Computed values

crystal, case, method, result, experiment
B1 LiBr, P = 1.5 GPa, PET-MAD-S 1.6 (machine-learned potential), volume 19.5 A^3/atom, LiBr (Fm-3m) at ambient pressure: volume = 20.81 Å³/atom (diffraction)
4H-Si, -, DFT (LDA), Debye temperature from elastic wave velocities 637.8 K, "Si (diamond, Fd-3m): Debye temperature = 658 K (below 4 K)"